Computed values

ZrAgF6 (space group Fm-3m) was studied in PET-MAD-S 1.6 (machine-learned potential), where its average volume per atom equals 18.6 A^3/atom.

Ba2AcLaO4I2 (space group Cm) was studied in PBEsol, where its average volume per atom equals 25.8 A^3/atom.

Within HSE06, ZrRuSi (space group P2_1/m) is found to have an average volume per atom of 15.9 A^3/atom. Measurements on ZrRuSi (P-62m) find a volume of 15.78 Å³/atom (diffraction).

Ti2Fe2Rh2ZnAl (space group P-4m2) was studied in PET-OMat-S (machine-learned potential), where its average volume per atom equals 13.3 A^3/atom.

Lu2Cu2SrPbTe6 (space group Amm2) was studied in r2SCAN, where its average volume per atom equals 28.9 A^3/atom.

Within HSE06, Ag2MnSnS4 (space group I-4) is found to have an average volume per atom of 24.0 A^3/atom.

Within WC, hcp Ru (space group P6_3/mmc) (-0.75% axial strain in the [11-20] direction) is found to have an average volume per atom of 13.4 A^3/atom. Measurements on unstrained Ru (P63/mmc) find a volume of 13.55 Å³/atom (diffraction).

Rh2CuNiAl2 (space group Cmmm) was studied in PET-OMat-S (machine-learned potential), where its average volume per atom equals 15.7 A^3/atom.

PdFe2B (space group Cmcm) was studied in GAM, where its average volume per atom equals 10.9 A^3/atom.

PtAl3 (space group P6_3/mmc) was studied in r2SCAN, where its average volume per atom equals 15.7 A^3/atom.

ordered Cd0.2Hg0.8Se0.2Te0.8 (space group Imm2) was studied in optB88-vdW, where its average volume per atom equals 34.0 A^3/atom.

Within r2SCAN, LiMgIr4Sn4 (space group Pmm2) ((001)-plane biaxial strain: +1.5%) is found to have an average volume per atom of 18.7 A^3/atom.

Within rev-vdW-DF2, MoSn2S4Se2 (space group C2/m) (+2% biaxial strain in the (001) plane) is found to have an average volume per atom of 22.8 A^3/atom.

TaWGe (space group P-62m) was studied in PET-OMat-S (machine-learned potential), where its average volume per atom equals 16.2 A^3/atom.

CaPdAs (space group P-6m2) was studied in r2SCAN, where its average volume per atom equals 21.2 A^3/atom.

RhCo3 (space group P-6m2) (-1% axial strain in the [0001] direction) was studied in PBEsol, where its average volume per atom equals 11.3 A^3/atom.

KNbN2 (space group Fd-3m) was studied in r2SCAN, where its average volume per atom equals 21.6 A^3/atom.

Within r2SCAN, NbVRu3Ge2 (space group R3m) is found to have an average volume per atom of 15.1 A^3/atom.

Within PBEsol, CaAs (space group Fm-3m) is found to have an average volume per atom of 26.0 A^3/atom. Measurements on CaAs (P-62m) find a volume of 26.39 Å³/atom (diffraction).

Within BEEF-vdW, ordered Sn0.45Ge0.15Si0.4 (space group C2) (+2% axial strain in the [001] direction) is found to have an average volume per atom of 28.2 A^3/atom.

Au2In4Sn (space group I4mm) (-1.2% axial strain in the [001] direction) was studied in PBEsol, where its average volume per atom equals 22.6 A^3/atom.

Pb2SnZnTe4 (space group P4/mmm) (at 8 GPa) was studied in PET-OMat-S (machine-learned potential), where its average volume per atom equals 28.0 A^3/atom.

Within PBEsol, KCoC4O4 (space group I-4) is found to have an average volume per atom of 17.2 A^3/atom. As measured, KCoC4O4 (C2/c) has a volume of 17.84 Å³/atom (diffraction).

Within PET-OMat-S (machine-learned potential), B20 CoGe ((001)-plane biaxial strain: -2.4%) is found to have an average volume per atom of 12.2 A^3/atom.

Hf3TiC2S2 (space group P-3m1) (+2.4% biaxial strain in the (0001) plane) was studied in PET-OMAD-S (machine-learned potential), where its average volume per atom equals 14.4 A^3/atom.

Within HISS, Ta3SiC (space group Cmcm) is found to have an average volume per atom of 14.0 A^3/atom.

SnHgS2 (space group P3m1) (at 2 GPa) was studied in SevenNet-l3i5 (machine-learned potential), where its average volume per atom equals 28.4 A^3/atom.

CoCuAl (space group P3m1) was studied in EAM (force field), where its average volume per atom equals 13.1 A^3/atom.

TaRu2Al2Ge (space group I4/mmm) was studied in r2SCAN, where its average volume per atom equals 14.3 A^3/atom.

Within r2SCAN, SrCaV2O7 (space group C2) is found to have an average volume per atom of 15.5 A^3/atom.

Within PET-OMat-S (machine-learned potential), MnAgTl2Te4 (space group I-42m) is found to have an average volume per atom of 36.4 A^3/atom.

UPdSb2 (space group P4/nmm) was studied in PBEsol, where its average volume per atom equals 21.8 A^3/atom.